How well do first-principles methods describe γ-brass Ag9In4?

Lattice constant a
- measured: 9.922 Å (Al4Cu9 type)
- calculated, DFT-r2SCAN: 9.932 Å

Density
- measured: 9.9 g/cm³ (Al4Cu9 type)
- calculated, DFT-r2SCAN: 9.71 g/cm³

Volume
- measured: 18.78 Å³/atom (diffraction)
- calculated, DFT-r2SCAN: 18.81 Å³/atom